DFT results

Calculations on trigonal Bi<sub>4</sub>As<sub>2</sub>Te<sub>3</sub> in P-3m1 with r2SCAN+D4 yield a bulk elastic modulus of 34 GPa.
Calculations on cubic VCo in Pm-3m with r²SCAN yield a bulk elastic modulus of 210 GPa.
With r²SCAN, we obtain for IrPtInSb in Pmn21 a bulk elastic modulus of 152 GPa.
Calculations on tetragonal Cs<sub>2</sub>PbZnO<sub>4</sub> in I-4 with r²SCAN yield a bulk elastic modulus of 50 GPa.
Calculations on monoclinic antimony arsenide (SbAs) in P2/m with r2SCAN+rVV10 yield a bulk elastic modulus of 37 GPa.
Calculations on Zr(HPO4)F2 in C2/m with r2SCAN+rVV10 yield a bulk elastic modulus of 64 GPa.
Calculations on triclinic scandium thiophosphate (ScPS<sub>4</sub>) in P-1 with r2SCAN+rVV10 yield a bulk elastic modulus of 18 GPa.
Calculations on cubic NaEuNb<sub>2</sub>O<sub>6</sub> in Fm-3m with r²SCAN yield a bulk elastic modulus of 199 GPa.
Calculations on tetragonal VPdZn<sub>6</sub> in P4/mmm with PBEsol yield a bulk elastic modulus of 121 GPa.
With r2SCAN+rVV10, we obtain for Na2CuP in Cmcm a bulk elastic modulus of 39 GPa.
With r²SCAN, we obtain for monoclinic ordered CuMg<sub>0.5</sub>Cd<sub>0.5</sub>O<sub>2</sub> in C2/m a bulk elastic modulus of 137 GPa.
Calculations on Cs3Sb2Br6Cl3 in P-3m1 with r2SCAN+rVV10 yield a bulk elastic modulus of 18 GPa.
Calculations on cubic MgNiO<sub>2</sub> in Fd-3m with r2SCAN+U yield a bulk elastic modulus of 189 GPa.
With r2SCAN+U, we obtain for johannsenite (CaMnSi<sub>2</sub>O<sub>6</sub>) a bulk elastic modulus of 106 GPa. Measurements on it find a bulk modulus of 97.3 GPa (single crystal, high-pressure single-crystal X-ray diffraction).
Calculations on cubic zinc tin antimonide (ZnSnSb<sub>2</sub>) in F-43m with r2SCAN+rVV10 yield a bulk elastic modulus of 48 GPa. When ZnSnSb2 (I-42d) is measured, the bulk modulus is 52.6 GPa (polycrystal, from pulse-echo speeds of sound extrapolated to zero porosity).
Calculations on chalcopyrite copper gallium sulfide with r²SCAN yield a bulk elastic modulus of 86 GPa. When it is measured, the bulk modulus is 94 GPa (chalcopyrite).